| Formula | Space group | Case | Functional | Remark | Result | measured |
|---|---|---|---|---|---|---|
| PdFe4V | F-43m, No. 216 | keeping the NbFe4Pd lattice | PBEsol | doubtful; without LO-TO splitting | ω_max(Γ) 370 cm-1 | - |
| AlN | P42/mnm, No. 136 | +2% (110) biaxial strain | B3PW91 | - | calculated smallest valence-to-conduction band gap at the same k-point 5.346 eV | AlN (F-43m): smallest direct gap = 5.93 eV (film, spectroscopic ellipsometry) |
| WCd2MgO6 | R3, No. 146 | shear strain of +1.5% between the [0001] and [11-20] directions | r2SCAN | - | average distance from each atom to its closest neighbor 1.990 Å; shortest center-to-vertex distance in the Mg coordination polyhedron 2.049 Å; maximum first-shell bond length around magnesium 2.134 Å | - |
| Zr2TiS3Se3 | P3m1, No. 156 | - | rVV10 | doubtful: the gap is so narrow that the bands may be inverted | harmonic average of the effective mass of holes over crystal directions 0.178 m₀ | - |
| InCo3Mg2 | Cmmm, No. 65 | - | PBEsol+SOC | - | average DOS within approximately ±0.2 eV of the Fermi level 1.268 states/eV per atom; max. atomic spin moment m_s 0.366 μ_B; largest magnitude of the atomic orbital moment μ_L 0.046 μ_B | - |
| PbIn2GeTe2 | Cm, No. 8 | - | r2SCAN+rVV10+SOC | doubtful: it includes the strain energy of another functional's geometry | formation energy referenced to the R-3m phases of InGeTe and InPbTe 6.069 meV atom⁻¹ | - |
| Ni2LiP2 | I4/mmm, No. 139 | +1.5% (001) biaxial strain | HSE06 | - | lowest zone-center optical phonon frequency (negative if imaginary) 149.2 cm-1 | - |
| Ga2InTeSe2 | P3m1, No. 156 | +1.2% (0001) biaxial strain | rVV10 | - | volume per atom 29.7 Å^3/atom | - |
| Pt4SnSi3S4 | P1 | - | PBEsol | - | harmonic average of the effective mass of holes over crystal directions 0.410 m₀; isotropic shear modulus μ (Hill approximation) 79.64 GPa; E_Hill 203.8 GPa; highest Γ-point phonon frequency of the simulation cell 409.9 cm-1; formation energy referenced to the Pca21 phases of PtSiS and PtSnS 36.56 meV atom⁻¹; ν (Hill average) 0.279 | - |
| TaIrCo | P63/mmc | - | optB88-vdW | without LO-TO splitting | ω_max(Γ) 234 cm-1 | - |
| LuK2RbBr6 | R3, No. 146 | - | MACE-MPA-0 (machine-learned potential) | - | stiffness matrix element C44 5.16 GPa; ν (Hill average) 0.337; polycrystalline longitudinal sound velocity 2.272 km/s; isotropic aggregate V_S 1.128 km/s; θ_D from the mean sound velocity 109.2 K | - |
| ordered CsLaZn0.5Cd0.5S3 | Amm2, No. 38 | - | WC | - | CBM effective mass 0.36 m₀ | - |
| Co4Cr | I4/m, No. 87 | - | LDA | doubtful: it includes the strain energy of another functional's geometry | E_f 0.10 eV atom⁻¹ | - |
| ordered GaAs0.75Sb0.25 | I-42m, No. 121 | - | PBEsol | - | E_f -0.25 eV atom⁻¹ | - |
| ordered LiCl0.75Br0.25 | Pm-3m, No. 221 | -1.2% (001) biaxial strain | r2SCAN | - | lowest zone-center optical phonon frequency (negative if imaginary) 90.99 cm-1 | - |
| YScSe3 | P21/m, No. 11 | keeping the ScBiSe3 lattice | HSE06 | - | lowest zone-center optical phonon frequency (negative if imaginary) 45.63 cm-1 | - |